{"compound": "(112) CaZn2AlSi surface", "space_group": "Imm2", "method": "DFT-r2SCAN", "remark": "on the Zn side of (112), next to Ca and Zn", "dissociation barrier of adsorbed CH4 (r2SCAN) [eV]": 1.67, "DFT-r2SCAN reaction barrier for CH4 dissociation starting from the free molecule and clean surface [eV]": 1.518, "CH4 dissociation TS energy (r2SCAN) [eV]": 1.52}
{"compound": "TaNi6Ga", "space_group": "P4/mmm", "method": "DFT-PBEsol", "shear modulus G [GPa]": 109, "Young's modulus [GPa]": 282}
{"compound": "Pd7In5", "space_group": "C2/m", "method": "DFT-r2SCAN", "volume [Å³ per atom]": 17.1}
{"compound": "AgCd2InS4", "space_group": "Pmn2_1", "method": "an optimally tuned hybrid (PBE-based, with a spin-orbit correction)", "theoretical direct–fundamental bandgap difference (optimally tuned hybrid functional) [eV]": 0.00}
{"compound": "Ta2CrRe", "space_group": "Fm-3m", "system": "(111) surface", "method": "DFT-r2SCAN", "surface energy [J/m2]": 2.90}
{"compound": "(110) Mg17CdAl11 surface", "space_group": "Cm", "method": "RPBE", "DFT-RPBE adsorption energy E_ads of N [eV]": -0.60}
{"compound": "HgAu2SnTe3S", "space_group": "Cm", "method": "r²SCAN+rVV10", "density [g cm⁻³]": 7.84, "E_hull (compound itself excluded from the hull) [meV per atom]": 129, "cohesive energy E_c [eV per atom]": 2.85}
{"compound": "CuCd24Zn7O32", "space_group": "Cm", "method": "DFT-r2SCAN", "volume [Å³ per atom]": 15.0}
{"compound": "(100) Gd3Ni6Al2 surface", "space_group": "Im-3m", "method": "DFT-r2SCAN", "surface energy [J/m2]": 1.59}
{"compound": "Ni2B", "space_group": "I4/mcm", "system": "(332) surface, no spin", "method": "RPBE", "work function φ [eV]": 4.86}
{"compound": "Na5Hg2", "space_group": "C2/c", "method": "DFT-r2SCAN", "magnetic moment per atom [μB per atom]": 0.00}
{"compound": "(211) Ta4GeB surface", "space_group": "P4/mcc", "method": "DFT-r2SCAN", "surface energy [J/m2]": 2.88}
{"compound": "(0001) Tb10In3Sb3 surface", "space_group": "P-62m", "method": "r²SCAN+rVV10", "surface energy [J/m2]": 1.07}
{"compound": "CaV2O6", "space_group": "Pbcn", "method": "DFT-r2SCAN", "shear modulus G [GPa]": 54, "Young's modulus [GPa]": 139}
{"compound": "ordered AgIn0.5Ga0.5Se2", "space_group": "I-4", "method": "DFT-HSE06", "theoretical bandgap [eV]": 1.19, "experimental value": "AgIn0.5Ga0.5Se2 (alloy, I-42d): band gap 1.4 eV (optical transmission edge)"}
{"compound": "V2Re", "space_group": "P-3m1", "method": "DFT-r2SCAN", "B_0 [GPa]": 267}